DFT results

HSE06 run on AsLi3SSe3 (Cm, No. 8), same cell size and shape as Li3SbSe3S finished: calculated electronic band gap = 2.47 eV
SCAN run on GeSc2Se (R-3m, No. 166), same cell size and shape as Sc2GeS finished: calculated electronic band gap = 0.00 eV
r2SCAN+rVV10 run on HfS2Se4W2 (P3m1, No. 156) finished: calculated electronic band gap = 0.00 eV
HSE12s run on Ni2AuPb (P4/mmm) finished: calculated electronic band gap = 0.00 eV
HSE06 run on Ge6La2NiRh (Amm2, No. 38) finished: calculated electronic band gap = 0.00 eV
r2SCAN+D3(BJ) run on LiNa2Sb (F-43m, No. 216) finished: calculated electronic band gap = 1.24 eV
HISS run on GeS2 (I-42d, No. 122), ε_biax = +3% in the (001) plane, all other strains zero finished: calculated electronic band gap = 4.43 eV; vs observed: unstrained GeS2 (phase not stated): band gap = 3.4 eV
LDA run on CuCNS (P63mc), -1% biaxial strain in the (10-10) plane finished: calculated electronic band gap = 1.92 eV; vs observed: unstrained CuCNS (P63mc): band gap = 3.6 eV
r²SCAN run on Ti5WAu2 (P-4m2) finished: calculated electronic band gap = 0.00 eV
HSE03 run on Re2NiSn3 (Cmmm) finished: calculated electronic band gap = 0.00 eV
r²SCAN run on BaSrPb4Te6 (C2/m), -2.4% uniaxial strain along [010] finished: calculated electronic band gap = 1.63 eV
HSE06 run on AgInMg2Se4 (I-42m, No. 121), at p = 4 GPa finished: calculated electronic band gap = 2.40 eV